DFT results

Crystal & Symmetry & Functional & Result & experiment \\
\hline
Ba5Sb3As & P63/mcm & DFT (r2SCAN) & magnetic moment 0.1 μB per atom & - \\
FeO3F2 & P63/mmc & hybrid DFT (HSE06) & computed smallest valence-to-conduction band separation at the same k-point 1.07 eV & - \\
orthorhombic antiperovskite Ba3SiO & - & DFT (PBE) & computed smallest valence-to-conduction band separation at the same k-point 0.37 eV & - \\
RaB3O5Cl & P-421m & DFT (r2SCAN) & volumetric mass density 4.29 g cm⁻³; energy relative to the most stable decomposition products 86 meV per atom; cohesion energy 6.21 eV/atom & - \\
Rb3Nb(O2)4 & I-42m & DFT (r2SCAN) & magnetic moment 0.0 μB per atom & - \\
CaFe2HgAs2 & P4mm & DFT (r2SCAN) & average volume per atom 20 A^3/atom & - \\
LuBiO2Cl2 & Amm2 & hybrid DFT (HSE06) & computed electronic band gap 3.5 eV & - \\
RbTl3Te4 & C2 & DFT (r2SCAN) & E_form -0.5 eV/atom & - \\
ThTi2O6 & C2/m & DD-r²SCANH with spin-orbit coupling & excess of the smallest direct bandgap over the fundamental bandgap at the DD-r2SCANH level 0.23 eV & - \\
LiSr3BeAs3 & P21/m & hybrid DFT (HSE06) & computed smallest valence-to-conduction band separation at the same k-point 1.84 eV & - \\
Cs2MgSn & Cmcm & DFT (r2SCAN) & magnetic moment 0.0 μB per atom & - \\
MoReOs2 & Cmcm & DFT (r2SCAN) & average volume per atom 15 A^3/atom & - \\
Li2Mn3NbO8 & C2/m & r²SCAN+U & maximum on-site magnetic moment 3.34 Bohr magnetons; saturation magnetisation μ_0M_s 0.30 T; energy gain of the FM state over the most stable alternative spin configuration -40 meV per magnetic atom & - \\
orthorhombic CsAgCl2 & - & hybrid DFT (HSE06) & computed electronic band gap 3.8 eV & band gap 4.17 eV (powder, UV-vis absorption) \\
CuFeO2F & Pnma & DFT (r2SCAN) & volumetric mass density 5.30 g cm⁻³; energy relative to the most stable decomposition products 106 meV per atom; cohesion energy 4.48 eV/atom & - \\
AuInO2 & P63/mmc & r²SCAN+rVV10 & volumetric mass density 9.80 g cm⁻³; energy relative to the most stable decomposition products 32 meV per atom; cohesion energy 4.24 eV/atom & - \\
PaTl3 & Pm-3m & DFT (r2SCAN) & average volume per atom 27 A^3/atom & - \\
K4CaSb2 & R-3m & DFT (PBE) & magnetic moment 0.0 μB per atom & - \\
TiNi3 & P63/mmc & DFT (r2SCAN) & volumetric mass density 8.16 g cm⁻³; cohesion energy 5.11 eV/atom; D(EF) 0.275 per eV per atom & - \\
MoRe3P2 & Pmn21 & DFT (r2SCAN) & magnetic moment 0.0 μB per atom & - \\
NaFeAs & P4/nmm & DFT (PBEsol) & magnetic moment 0.0 μB per atom & - \\
Ba2Pt9Ag2Zn6 & R-3m & hybrid DFT (HSE06) & computed electronic band gap 0.0 eV & - \\
K2PdS6 & P42/m & r²SCAN+rVV10 & computed electronic band gap 1.2 eV & - \\
Ba2GeP4 & I-42d & DFT (r2SCAN) & ε∞ (r2SCAN) 9.23 & - \\